When Mg2Ge3O8 in C2/m is calculated with HSE06, the calculated electronic band gap is 5.37 eV. We ran isotropic Eliashberg theory in r2SCAN on Ho4S3 (holmium sulfide) in R-3m and found that its r2SCAN-based critical temperature within the isotropic Migdal–Eliashberg formalism is 0.0 K. We ran r²SCAN on the (21-31) surface of LaAu2Zn3 in P6/mmm and found that its vacuum work function is 3.83 eV. When TiGeO4 in Cmmm is calculated with DD-RSH-CAM with spin-orbit coupling, the calculated E_g^dir − E_g (DD-RSH-CAM) is 0.00 eV. When chalcopyrite ZnGeP2 (temperature: 600) is calculated with Boltzmann equation in the hybrid HSE06, the average κ_L at 600 K (HSE06, BTE) is 18.08 W/(m K), the κ_L along the lowest-κ direction at 600 K (HSE06, BTE) is 17.77 W/(m K), the HSE06 Boltzmann-transport lattice thermal conductivity anisotropy (highest/lowest direction) at 600 K is 1.05 and the mean ratio of phonon linewidth to phonon frequency at 600 K from the Boltzmann equation with HSE06 force constants is 1.63 %. We ran r²SCAN on Ba7Al13 intermetallic in P-3m1 and found that its principal plasma energy ratio ħω_p,mid/ħω_p,max is 1, its solar absorptivity of a planar surface is 41 %, its daylight transmittance at a film thickness of 10 nm is 21 %, its plasmonic figure of merit −ε′/ε″ at 800 nm is 0.16, its optical reflectivity at a wavelength of 800 nm is 59 % and its difference in %R between polarizations (λ = 800 nm) is 4 points. When Sr2Zn2As3 (strontium zinc arsenide) in C2/m is calculated with TASK, the calculated difference between the minimum direct gap and the fundamental gap with the TASK functional is 0.03 eV. We ran PBEsol on TiPtZn2 intermetallic in Fm-3m and found that its density ρ is 11.03 g/cm3, its decomposition energy (negative if stable) is 61 meV/atom and its DOS(E_F) is 0.61 per eV per atom. When MgCdTeSe in R3m is calculated with HSE06+D3, the E_form is -0.88 eV per atom. When BaAg4Te3 (barium silver telluride) in Cmcm is calculated with r2SCAN+rVV10, the atomic volume is 28.5 A^3/atom. We ran r2SCAN+U on cubic perovskite BaFeO3 and found that its bulk modulus B_0 is 149 GPa. In the lab, it shows a bulk modulus of 120 GPa (powder X-ray diffraction in a diamond-anvil cell to 50 GPa). We ran r²SCAN on TiTa2C2 (titanium tantalum carbide) in C2/c and found that its E_form is -0.73 eV per atom. When K2In2SnO6 (potassium indium tin oxide) in C2/m is calculated with r²SCAN, the calculated minimum direct energy gap is 2.99 eV. We ran r²SCAN on CdRuO4 (cadmium ruthenium oxide) in P2/c and found that its bulk modulus B_0 is 130 GPa. We ran HSE06 on Ag2HgGeSe2S2 in Pmn2_1 and found that its atomic volume is 25.1 A^3/atom. When Ba3Hf2O7 in I4/mmm is calculated with r2SCAN, Reuss's bound at 300 K, the r2SCAN Reuss-averaged bulk modulus at room temperature is 128.4 GPa. When Mg2BN2Br in C2/c is calculated with strained cells' stresses (r2SCAN), the longitudinal (P-wave) modulus fed into AMSET is 116 GPa. We ran r²SCAN on ThCu3 intermetallic in Cmcm and found that its density ρ is 10.36 g/cm3, its decomposition energy (negative if stable) is 10 meV/atom, its cohesive energy E_c is 4.55 eV per atom and its DOS(E_F) is 0.57 per eV per atom. When PrYCo4 intermetallic in F-43m is calculated with r²SCAN (remark: 4f moments left out; the magnetic order is undecided), the net magnetization is 0.66 μ_B/atom. When the (10-11) surface of Sb4TeSe2 in R-3m is calculated with r2SCAN+D4, the vacuum work function is 4.64 eV. We ran perturbation theory (r2SCAN) on Zn2GeTe4 in I-42m and found that its ε_∞ used in AMSET is 9.5. We ran HSE06, with r2SCAN's spin-orbit correction on ScGaO3 (scandium gallium oxide) in C2/m (wavelength: 193, thickness: 2000, diameter: 50, bias: 3, gap: HSE06, bands: semilocal, electron mobility: 60) (remark: with an input set by hand) and found that its calculated photodiode band gap is 5.33 eV. We ran r²SCAN on the (111) surface of In2Ti2O7 (indium titanium oxide) in C2/m and found that its surface energy γ is 1.07 J m-2. We ran HSE06 on LaSnO in P4/nmm and found that its net magnetization is 0.00 μ_B/atom.